First-principles data

Task: estimate the HSE06 result for Ca2Ti2SnSiO10 (C2) (biaxially strained by +2.25% in the (010) plane).
Answer: volume 12.8 Å³/atom

Q: What does PBEsol give for CsNaMgO2 (C2/c) (remark: doubtful)?
A: The hole mass (harmonic mean over directions) is 3.238 m_e.

Q: What does TPSS give for ZnSiN2 (I-42d)?
A: The energy of formation is -0.82 eV/atom.

Task: estimate the HSE03 result for Hf3Si2 (P4/mbm) (-2% biaxial strain in the (110) plane).
Answer: calculated band gap 0.00 eV

Task: estimate the SCAN result for CoCuAl (P4/nmm) (remark: doubtful: it includes the strain energy of another functional's geometry).
Answer: energy of formation -0.34 eV/atom

Q: What does r2SCAN give for ZrTi5O2 (Imm2) (remark: doubtful: the cells may differ in a second way, such as a distortion that only some of them made, so their differences needn't come from the stated change)?
A: The volume is 14.3 Å³/atom.

Task: estimate the r2SCAN result for Ba4N2HI (R-3m) (lattice parameters set to Ba4N2HBr values).
Answer: static permittivity 47.1

Experiment gives CaBe2N2 (I4/mcm) a volume of 10.64 Å³/atom (diffraction).
Q: What does PBEsol give for CaBe2N2 (I4/mcm)?
A: The volume is 10.3 Å³/atom.